Computed values

RPBE+D3(BJ) gives a nanosheet of 1T-tin(IV) sulfide (1 monolayer) an ionization potential of 7.0 eV. Measurements on SnS2 (P-3m1) find an ionisation energy of 6.54 eV.
DFT-PBE predicts that monoclinic Hf2Ta3C5 (hafnium tantalum carbide) (C2/m, #12) has a density of electronic states g(E) within roughly 0.4 eV on either side of the Fermi level of 0.257 states/eV per atom.
DFT-PBE gives monoclinic In2Al3As5 (indium aluminum arsenide) (C2, #5) a unit cell dimension a of 13.17 Å, a unit-cell edge length b of 5.906 Å and a c lattice constant of 9.313 Å.
DFT-r2SCAN predicts that monoclinic Ga2In2AsPSb2 (Cm, #8) has a density of electronic states g(E) within roughly 0.4 eV on either side of the Fermi level of 0.057 states/eV per atom, a Γ-point frequency of the computational cell's topmost phonon branch of 310.2 cm⁻¹ and a mixing enthalpy with respect to Cm InGaAsSb and Cm InGaPSb of 9.068 meV/atom.
SevenNet-l3i5 (machine-learned potential) gives an In_Pb center (4-fold site) in orthorhombic lead hafnate (Pbam, #55) (1 out of 8) an energy of substitution of 0.7 eV.
PBEsol+D3(BJ) predicts that a (010) slab of monoclinic Al3GaIn2P3As3 (Cm, #8) (12.1 Å thick film) has a computed VBM–CBM gap of 1.1 eV.
DFT-PBE gives rhombohedral CdPbSeTe (R3m, #160) (remark: without LO-TO splitting) a highest phonon wavenumber at q = 0 (without LO–TO splitting) of 124 cm⁻¹.
PET-MAD-S 1.6 (machine-learned potential) predicts that tetragonal Zn2MgAs2P4 (P-42m, #111) (remark: doubtful: the cell and its end members may not have kept one structure) has a mixing enthalpy with respect to P-43m Mg3As2P4 and P-43m Zn3As2P4 of 4.534 meV/atom.
DFT-PBE predicts that AlNb2C MAX phase (ε_biaxial = -0.75%, strain plane (0001) in the ordered-cell basis) has a unit cell dimension a of 3.093 Å and a c lattice constant of 14.01 Å. In the lab, unstrained AlNb2C (P63/mmc) shows a = 3.103, c = 13.83 Å.
DFT-r2SCAN gives orthorhombic Y2Al3In3N8 (yttrium aluminum indium nitride) (Cmm2, #35) a volume of 14 Å³/atom.
DFT-HSE06 gives S substituting for I in K3ClI2 (P-3m1) (1 in 8) (remark: doubtful: the cells may be in different spin or electronic states, so their differences needn't come from the stated change) a computed widest band gap in the vicinity of the Fermi level of 2.979 eV.
DFT (LDA) predicts that a sheet of Sb2Cl3I3 (P31m) (1 layer) has an E_f of -0.8 eV/atom.
PBE+D3 gives rhombohedral indium monotelluride (R3m, #160) (remark: doubtful) a volume of 37 Å³/atom. Experiment gives InTe (Fm-3m) a volume of 29.22 Å³/atom (diffraction).
DFT-PBE predicts that rhombohedral intermetallic Au5Sn (R32, #155) (remark: doubtful) has a density of electronic states g(E) within roughly 0.4 eV on either side of the Fermi level of 0.271 states/eV per atom.
DFT-PBE predicts that Sc2AlInO6 (R3) has an average high-frequency dielectric constant of 4.472, a static refractive index n(0) averaged over directions of 2.115 and an extraordinary minus ordinary refractive index of -0.057.
optB88-vdW gives a neutral Zr vacancy (next to 6 S) in ZrSSe (P-6m2) (24-atom cell) a density of electronic states g(E) within roughly 0.4 eV on either side of the Fermi level of 0.376 states/eV per atom.
optB88-vdW predicts that a (0001) thin film of intermetallic Zr3Al (approximately 10 Å thick, with Hf on the outermost Zr sites) has a density of electronic states g(E) within roughly 0.2 eV on either side of the Fermi level of 1.452 states/eV per atom.
PET-OMat-S (machine-learned potential) gives monoclinic Na2CoRuO4 (sodium cobalt ruthenium oxide) (C2/m, #12) a modulus of rigidity (Hill average) of 41.74 GPa, a VRH-averaged elastic modulus E of 109.0 GPa, a Poisson's ratio (Hill) of 0.306, an isotropic aggregate VP of 5.431 km/s, a vt (polycrystal) of 2.873 km/s and a Debye temperature (elastic) of 428.8 K.
DFT-PBEsol predicts that a Bi_Te center in tetragonal HgZnTe2 (mercury zinc telluride) (P-4m2, #115) (25% Bi substitution) has a computed HOMO-LUMO gap of 0.000 eV.
DFT-PBE predicts that A15 triniobium aluminide has a density of electronic states g(E) within roughly 0.4 eV on either side of the Fermi level of 1.267 states/eV per atom.
PBE+D3 predicts that a (111) slab of vacancy-ordered double perovskite cesium tin(IV) chloride (6.0 Å thick film) has an electron affinity of 4.0 eV.
DFT-PBE predicts that a sheet of InGaTe2 has a computed VBM–CBM gap of 1.4 eV.
revPBE predicts that a (111) slab of L12 In3Sc (5.1 Å thick film) has a WF of 3.6 eV.
DFT (LDA) gives triclinic Cd3ZnSe4O12 (P-1, #2) an orientationally averaged effective hole mass (harmonic average) of 1.924 m_e and a mixing enthalpy with respect to Pnma CdSeO3 and Pnma ZnSeO3 of 6.820 meV/atom.